DFT-PBEsol predicts that GaAlB3N5 (R3m, rhombohedral) (under biaxial strain of +0.75% in the (11-20) plane) (remark: doubtful) has a conduction-band effective mass of 0.45 m_e.

DFT-PBEsol gives EuTiO3 (I4/mcm) a lattice parameter a of 5.429 angstrom, a cell length c of 7.849 angstrom, a crystallographic density Dx of 7.116 g/cc and a ⟨dNN⟩ of 2.065 angstrom. Experimentally, EuTiO3 (I4/mcm) has a = 5.519, c = 7.816 Å (tetragonal perovskite, 100 K, high-resolution powder x-ray diffraction). Experimentally, EuTiO3 (perovskite type, Pm-3m) has a density of 6.952 g/cm³ (X-ray cell volume).